First-principles data

[BEEF-vdW] beta-arsenic telluride in #166, +1.6% (0001) biaxial strain (remark: without LO-TO splitting): highest optical phonon frequency at Γ = 185 cm^-1; vs observed: unstrained As2Te3 (R-3m): highest zone-centre phonon = 198.3 cm⁻¹ (powder, 295 K, Raman scattering)
[r2SCAN+D3(BJ)] MgHgGe2As4 in I-4: electron band mass = 0.04 m₀
[BLYP+D3(BJ)] ordered Cd0.8Hg0.2S0.2Te0.8 in #160 (remark: doubtful: it includes the strain energy of another functional's geometry): E_f = -0.32 eV per atom
[mBEEF] Mg2SbAsO6 in #63: E_f = -2.16 eV per atom
[BEEF-vdW] RbNaAl2Si2 in P4mm: cell volume per atom = 25.6 A^3/atom
[GAM] Pd5SnSe2 in #139 (remark: doubtful: it includes the strain energy of another functional's geometry): E_f = -0.35 eV per atom
[HISS] YAu2Si2 in #139: D(E) averaged from about 0.2 eV below to about 0.2 eV above EF = 0.177 states/eV per atom
[HSE06@PBE] Rb2HgO2 in #139, -1% (110) biaxial strain: calculated E_gap = 3.65 eV
[evGW0@r2SCAN] GaGeIO6 in P312, on the lattice of GaPbIO6: calculated direct gap Eg,dir = 4.094 eV
[r²SCAN] MgCa2F6 in #162, [0001] axis strained uniaxially by +1.5%: energy relative to the unstrained structure = 0.505 meV/atom, uniaxial stress (tension positive) = 0.802 GPa
[PET-OMAD-S (machine-learned potential)] W3Cr in Pm-3n: cell volume per atom = 14.9 A^3/atom
[r²SCAN] potassium hexafluoroarsenate in #148: mass density = 3.429 g/cm3, mean NN distance = 1.880 Å, lattice constant a = 7.304 Å, unit cell dimension c = 7.170 Å, ⟨dNN⟩ (As site, 6-fold coordination) = 1.740 Å; vs observed: a = 7.39 Å (single crystal, single-crystal XRD)
[r2SCAN+D3(BJ)] As2S3 in C2/m: calculated E_gap = 0.98 eV; vs observed: As2S3 (phase not stated): optical gap = 2.5 eV (single crystal, 298 K, approximate one-photon absorption edge)
[HSE] GaAlB2P4 in Pm (remark: without LO-TO splitting): highest optical phonon frequency at Γ = 738 cm^-1
[GGA-PBEsol] Ti3Ir2NiInAl2 in Amm2: E_f = -0.70 eV per atom
[r²SCAN] Ca2Pb3O8 in #12, P = 15 GPa: first-shell Ca bond distance (max.) = 2.407 Å, volume change = -10.89 %
[HSE] manganese hexafluorozirconate in #148: magnetic moment per atom = 0.62 Bohr magnetons per atom
[MGGAC] MoAlO4 in #65: D(E) averaged from about 0.2 eV below to about 0.2 eV above EF = 0.170 states/eV per atom
[PET-MAD-S 1.6 (machine-learned potential)] WCu4 in #139: G_VRH = 63.57 GPa, Hill Young's modulus EH = 169.4 GPa, elastic stiffness constant C11 = 273.6 GPa, elastic stiffness constant C12 = 103.7 GPa, elastic stiffness constant C13 = 151.3 GPa, elastic stiffness constant C33 = 175.8 GPa
[r²SCAN] ordered Mg0.6Zn0.2Cd0.2 in #44, P = 0.5 GPa (remark: without LO-TO splitting): highest optical phonon frequency at Γ = 284 cm^-1
[PET-OMat-S (machine-learned potential)] Ta2W in C2/m: cell volume per atom = 17.5 A^3/atom
[PET-OMat-S (machine-learned potential)] Cd2SiS4 in #121, [100] axis strained uniaxially by +2%: cell volume per atom = 25.7 A^3/atom
[rigid-ion Morse (force field)] Ti2SnO6 in Ima2: cell volume per atom = 17.5 A^3/atom
[PET-OMAD-S (machine-learned potential)] Hg3CdS2Se2 in Cmm2 (remark: without LO-TO splitting): highest optical phonon frequency at Γ = 258 cm^-1
[PET-OMAD-S (machine-learned potential)] Na3In3Se2S4 in #12: G_VRH = 23.65 GPa, Hill Young's modulus EH = 60.33 GPa, max. Γ phonon freq. (computed cell) = 266.6 cm^-1, ΔH_mix relative to NaInSe2 (P-3m1) and NaInS2 (P-3m1) = 6.024 meV/atom, νH = 0.275, polycrystalline longitudinal sound velocity = 4.160 km s⁻¹
[r²SCAN] NiIn in #194: cell volume per atom = 17.3 A^3/atom
[r2SCAN+rVV10] CaScPt2Ga2 in #164: D(E) averaged from about 0.2 eV below to about 0.2 eV above EF = 0.530 states/eV per atom
[vdW-DF2] LiI in P-3m1, +0.5% uniaxial strain along [1-100] (remark: without LO-TO splitting): highest optical phonon frequency at Γ = 276 cm^-1; vs observed: LiI (Fm-3m): highest zone-centre phonon = 144 cm⁻¹ (film, far-infrared transmission)
[sX-LDA] Na2H2ClF3 in #6, +1.5% (001) biaxial strain: calculated E_gap = 5.54 eV
[TM] Ba3SrTa2O9 in P-3m1, +2.4% biaxial strain in the (10-10) plane: energy relative to the unstrained structure = 9.243 meV/atom, half-trace of the in-plane stress tensor (compression negative) = 4.013 GPa
[GGA-PBEsol] potassium phosphide in #194, +2.4% (0001) biaxial strain: cell volume per atom = 35.7 A^3/atom
[GGA-PBEsol] Be2Zn in Fd-3m: softest optical mode frequency at q = 0 (negative if unstable) = 163.8 cm^-1, λep = 0.261, electronic mean free path at T = 300 K = 17.95 nm